DFT results

Zr2Pt2GeSi (R3m) by HSE06 → calculated bandgap 1.66 eV
HfSiS₄ (#141) by MACE-MPA-0 (machine-learned potential) → Voigt–Reuss–Hill shear modulus 30.10 GPa, E_Hill 80.27 GPa, elastic constant C11 112.5 GPa, elastic constant C12 37.75 GPa, elastic constant C13 71.81 GPa, elastic constant C33 182.2 GPa
Ba₂Al₂Se₅ (#164) by vdW-DF3-opt1 (remark: without LO-TO splitting) → highest phonon wavenumber at q = 0 (without LO–TO splitting) 427 cm-1
LuAuGe (#186), under uniaxial strain of +2% in the [1-100] direction by N12 → N(E) within ~0.2 eV of EF 0.177 states/eV per atom
Hf₃TaP (#221) by MACE-MPA-0 (machine-learned potential) → lowest zone-center optical phonon frequency (negative if imaginary) -75.79 cm-1
TiPdNiGa (#216) by PBEsol → N(E) within ~0.2 eV of EF 0.825 states/eV per atom, avg. Fermi velocity vF 2.959 10⁵ m/s
WTi2Al (P42/mmc) by EAM (force field) → Voigt–Reuss–Hill shear modulus 45.09 GPa, E_Hill 122.7 GPa, elastic constant C11 273.9 GPa, elastic constant C12 86.06 GPa, elastic constant C13 84.57 GPa, elastic constant C33 258.8 GPa
Ge2SSe3 (C2/m) by BEEF-vdW (remark: doubtful: it includes the strain energy of another functional's geometry) → heat of formation -0.11 eV atom⁻¹
Sn₂HfSiO₆ (#146), -1% (0001) biaxial strain by sX-LDA → calculated smallest direct gap 3.759 eV, E_strained − E_unstrained 2.827 meV/atom, mean in-plane stress σ∥ (positive = tensile) -3.004 GPa
Sr₃SeTe₂ (#164) by HSE06 → calculated bandgap 2.39 eV
zinc-blende CdSe (F-43m), -1% biaxial strain in the (110) plane by PBEsol → volume 28.0 Å³/atom; vs measured: unstrained CdSe (P63mc): volume = 28.05 Å³/atom (diffraction)
HfMoNi₆ (#187) by r2SCAN → ab-plane electron-phonon resistivity at room temperature 25.63 micro-ohm cm, c-axis electron-phonon resistivity at room temperature 41.94 micro-ohm cm, electron-phonon coupling constant λ 0.372, mean free path le of conduction electrons at room temperature 6.496 nm
beta-SeO₂ (#26), -0.8% (001) biaxial strain by rVV10 → E_strained − E_unstrained 0.427 meV/atom, mean in-plane stress σ∥ (positive = tensile) -0.573 GPa
SrHgSn (P63mc) by LDA → N(E) within ~0.2 eV of EF 0.194 states/eV per atom
TiAg₄Al (#65) by r2SCAN → N(E) within ~0.2 eV of EF 0.380 states/eV per atom
TaHfMoRh (P4mm) by HSEsol → N(E) within ~0.2 eV of EF 0.345 states/eV per atom
Ta₂Nb₂Pt (#8), under uniaxial strain of +3.6% in the [010] direction by HISS → calculated bandgap 0.00 eV
KNa₃TiS₄ (#215) by LDA → volume 29.5 Å³/atom
ordered Mg₀.₅Hg₀.₅Te (#115) by r2SCAN → volume 34.6 Å³/atom
wolframite-type MgWO₄, +1.6% biaxial (001) strain at constant perpendicular cell length by r2SCAN → static dielectric constant ε0 14.0; vs measured: unstrained MgWO4 (P2/c): static permittivity = 18 (298 K, eps11 component, 5-500 kHz)
WMo₂STe₃Se₂ (#8), +3% biaxial (001) strain at constant perpendicular cell length by RS-DDH → calculated bandgap 0.94 eV
In2Sb (P63/mmc) by PBEsol → lowest zone-center optical phonon frequency (negative if imaginary) 21.63 cm-1
Cs₄TlI₅ (#79) by PET-OMat-S (machine-learned potential) → volume 57.9 Å³/atom
Cd₃N₂ (#12) by optPBE-vdW → N(E) within ~0.4 eV of EF 0.092 states/eV per atom